Computed values

Calculations on the (11$\bar{2}$0) rhombohedral Cs$_{4}$CdAsP surface in R3m, no. 160 (12.4-Å-thick slab) with MACE-MPA-0 (machine-learned potential) yield a surface energy of 0.2 J/m².

With PBEsol, we obtain for luzonite-type InGa$_{3}$N$_{4}$ a computed band gap of 1.0 eV. When In0.25Ga0.75N (alloy, wurtzite, P63mc) is measured, the band gap is 2.71 eV (film, spectroscopic ellipsometry).

With PBE, we obtain for the (100) surface of ZrHfO4 in I-4m2 (8.1 Å film) an ionization energy of 6.7 eV.

Calculations on a neutral Al vacancy in luzonite AlGa3As4 in P-43m (64-atom cell, from the pure elements) with PBEsol (remark: doubtful) yield a formation energy of 3.4 eV.

With GFN1-xTB (tight binding), we obtain for trigonal Si$_{8}$GeC$_{5}$Sn$_{2}$ in P3m1, no. 156 a density of states within about 0.4 eV of the Fermi level of 0.306 states/eV per atom.

With LDA, we obtain for hexagonal MoPI in P6$_{3}$mc, no. 186 a density of states within about 0.4 eV of the Fermi level of 0.399 states/eV per atom.

Calculations on Ni substituting for Cu in 2H-CuGaO2 in P63/mmc (1 in 8) with PBE yield a net spin moment of the cell of 1 μB and a largest spin moment on one atom of 0.623 μB.

Calculations on silicon substituting for phosphorus (next to 3 Ag and 6 Ca) in trigonal Ca$_{3}$Ag$_{3}$P$_{2}$Bi in P3, no. 143 (1 out of 6) with PBE yield a substitution energy of 1.5 eV.

With RPBE+D3, we obtain for indium substituting for tin (next to 3 Ge and 1 Sn) in trigonal Sn$_{4}$SiGe$_{3}$ in P3m1, no. 156 (+3% biaxial strain in the (0001) plane (indexed on the ordered cell), 25% In doping) a density of states within about 0.4 eV of the Fermi level of 0.300 states/eV per atom.

Calculations on a two-dimensional (2D) nanosheet of monoclinic InSe (1 layer thick) with PBE+D3(BJ) yield a hole mass (harmonic mean over directions) of 0.702 m_e.

Calculations on boron substituting for silicon (site 3 of 5) in monoclinic Si$_{5}$C$_{4}$Ge in Cm, no. 8 (1 out of 15) with PET-OMat-S (machine-learned potential) yield a substitution energy of 0.2 eV.

Calculations on the (10$\bar{1}$0) hexagonal NiS surface (11.9-Å-thick slab) with MACE-MPA-0 (machine-learned potential) yield a surface energy of 0.5 J/m².

With PET-OMat-S (machine-learned potential), we obtain for Nb2TiC3 in Immm a formation energy of -0.7 eV per atom.

With PBE, we obtain for Al6P5As in P3m1 a computed widest gap near the Fermi level of 1.275 eV and a computed gap between filled and empty levels of 1.275 eV.

With SevenNet-l3i5 (machine-learned potential), we obtain for a neutral vacancy on the germanium sublattice (site 2 of 3) in orthorhombic GeC in Imm2, no. 44 (30-atom supercell, Ge-rich conditions) a formation energy of 0.2 eV.

With BLYP+D3, we obtain for a sheet of Zn2PBr in R3m (1 layer) (remark: doubtful) an ionization energy of 3.8 eV.